Simulation summary

orthorhombic Ca2MgP2 (Ibam, No. 72)
functional: LAK
mass density: 2.34 g/cm^3

tetragonal Ba2OTe (P4/nmm, No. 129)
functional: DFT-HSE06
calculated energy gap: 2.64 eV
experiment: optical gap 2.93 eV (for light polarised perpendicular to c, at an unstated temperature, by optical absorption, on a thin flake of a single crystal)

monoclinic MgMn(HF2)2F2 (P21/c, No. 14)
functional: r2SCAN+U
cell volume per atom: 11.8 Å³/atom

hexagonal GdMn3B2 (P6/mmm, No. 191)
functional: DFT-r2SCAN
calculated energy gap: 0.00 eV

hexagonal Na2O2 (P-62m, No. 189)
functional: DFT-HSE06
E_form: -1.06 eV/atom
experiment: formation enthalpy -510.9 kJ/mol (298 K)

monoclinic N2S3Cl2 (P21, No. 4)
functional: r2SCAN+D4
mass density: 2.17 g/cm^3
energy relative to competing phases: 340 meV/atom

tetragonal Sc2NiRh5B2 (P4/mbm, No. 127)
functional: DFT-r2SCAN
calculated energy gap: 0.00 eV

tetragonal BaY2PdO5 (P4/mbm, No. 127)
functional: DFT-PBE
E_form: -2.67 eV/atom

tetragonal W4FeCoB4 (P4/mnc, No. 128)
functional: DFT-r2SCAN
net magnetic moment μ: 0.00 μB/atom

rhombohedral La3ScSe6 (R-3c, No. 167)
functional: DFT-HSE06
calculated smallest direct gap: 1.87 eV

rhombohedral Eu2GaAl3 (R-3m, No. 166)
functional: DFT-r2SCAN
largest atom-resolved magnetic moment: 6.84 μB
μ_0M_s: 0.00 T
abs(P(EF)): 0.0 %
ferromagnetic stabilization energy relative to the lowest competing magnetic order: -7 meV per magnetic atom

hexagonal ZrPtAl (P-62c, No. 190)
functional: DFT-r2SCAN
mass density: 9.78 g/cm^3
energy relative to competing phases: -72 meV/atom
cohesive energy of the solid: 6.13 eV/atom
density of states at the Fermi energy: 0.63 per eV per atom

tetragonal BaCoN (P42/mmc, No. 131)
functional: DFT-r2SCAN
E_form: -0.46 eV/atom

trigonal CaGe2Cl4 (P-3m1, No. 164)
functional: HSEsol
calculated energy gap: 1.11 eV

orthorhombic K2PdSb2 (Cmcm, No. 63)
functional: DFT-r2SCAN
mass density: 4.30 g/cm^3
cohesive energy of the solid: 2.77 eV/atom

tetragonal TaPO2N2 (P4322, No. 95)
functional: r2SCAN+rVV10
mass density: 7.47 g/cm^3
energy relative to competing phases: -9 meV/atom
cohesive energy of the solid: 6.36 eV/atom